Calculated properties

* Cs2AgF6 (Cmc21, orthorhombic): r2SCAN+rVV10 D_calc 4.78 g cm⁻³, signed distance to the hull of all other phases (positive above) -68 meV per atom, atomisation energy per atom 3.19 eV atom⁻¹
* paramelaconite (Cu4O3): r²SCAN D_calc 6.06 g cm⁻³, signed distance to the hull of all other phases (positive above) 5 meV per atom, atomisation energy per atom 4.09 eV atom⁻¹; vs expt.: density 6.04 g/cm³ (paramelaconite, tetragonal)
* Ca2MnFe2O8 (C2): r2SCAN+U calculated band gap Eg 1.2 eV
* FeAl3O6 (R3, rhombohedral): HSE06 calculated Eg^dir 4.05 eV, D_calc 4.36 g cm⁻³
* ZnGaAsTe (Pmm2, orthorhombic): HSE06 calculated Eg^dir 1.43 eV
* Th2ONTe2 (Immm): optB86b-vdW formation enthalpy -2.1 eV atom⁻¹
* RbKSe (F-43m): r2SCAN+rVV10 D_calc 2.83 g cm⁻³, atomisation energy per atom 2.75 eV atom⁻¹
* CsRbAt2 (I41/amd, tetragonal): HSE06 calculated Eg^dir 3.95 eV
* Mg4ReN5 (I4, tetragonal): PBEsol average volume per atom 10 Å3/atom
* KLi2(OH)3 (Ama2): HSE06 calculated Eg^dir 6.78 eV
* Cs2PdF5 (P4/mmm, tetragonal): HSE06 largest site-resolved magnetic moment 0.57 μ_B, μ0M 0.00 T
* Ce2W9O27 (Pmmm, orthorhombic): r²SCAN signed distance to the hull of all other phases (positive above) 11 meV per atom, DOS(EF) 0.17 per eV per atom
* Sn3As2 (P-3m1, trigonal): r²SCAN average volume per atom 31 Å3/atom
* LaYIr4 (F-43m): r²SCAN magnetization M 0.0 Bohr magnetons per atom
* ZnBe2N2 (P-3m1, trigonal): r²SCAN formation enthalpy -0.7 eV atom⁻¹
* NaGdBr4 (P-1, triclinic): r2SCAN+rVV10 D_calc 4.73 g cm⁻³, signed distance to the hull of all other phases (positive above) 19 meV per atom, atomisation energy per atom 3.88 eV atom⁻¹
* Cs2Cd3GeAs4 (C222, orthorhombic): HSE06 calculated band gap Eg 0.6 eV
* elpasolite CABB: a fit to the RPA's screening (on r2SCAN's bands) inverse screening length μ 1.12 Å⁻¹
* Ag3PS4 (Pmn21): r²SCAN D_calc 4.67 g cm⁻³, signed distance to the hull of all other phases (positive above) -21 meV per atom, atomisation energy per atom 3.24 eV atom⁻¹
* HgSc2Se4 (P2/m): r2SCAN+rVV10 average volume per atom 26 Å3/atom
* tin (I41/a, tetragonal): r²SCAN magnetization M 0.0 Bohr magnetons per atom
* CsMnP (P4/nmm, tetragonal), transition: Néel: r2SCAN linear response Curie-Weiss temperature from linear response -2171 K, energy width of the spin-wave dispersion from a linear-response (LR) calculation 127 meV
* B2 TiPd: PBE formation enthalpy -0.5 eV atom⁻¹
* La4RuBrCl3 (P-1, triclinic): HSEsol average volume per atom 31 Å3/atom
* ZnVBrCl3 (Pmc21, orthorhombic): r2SCAN+U average volume per atom 25 Å3/atom
* Sr2Nb5O9 (P4/mmm, tetragonal): PBE compression modulus 182 GPa
* ScVRu2 (Fm-3m): r²SCAN average volume per atom 15 Å3/atom
* chalcopyrite AgGaS2 (I-42d): r²SCAN r2SCAN high-frequency relative permittivity 6.21; vs expt.: electronic permittivity 5.7 (optical reflectivity)
* CuCr2Se3Cl (Ima2, orthorhombic): r²SCAN formation enthalpy -0.8 eV atom⁻¹
* NaB4CN3 (Cmcm, orthorhombic): r²SCAN calculated band gap Eg 2.5 eV
* Heusler Co2FeGe (Fm-3m): r²SCAN D_calc 8.82 g cm⁻³, atomisation energy per atom 4.70 eV atom⁻¹, DOS(EF) 0.151 per eV per atom
* Ti3W2O11Cl2 (P21, monoclinic): r2SCAN+rVV10 magnetization M 0.0 Bohr magnetons per atom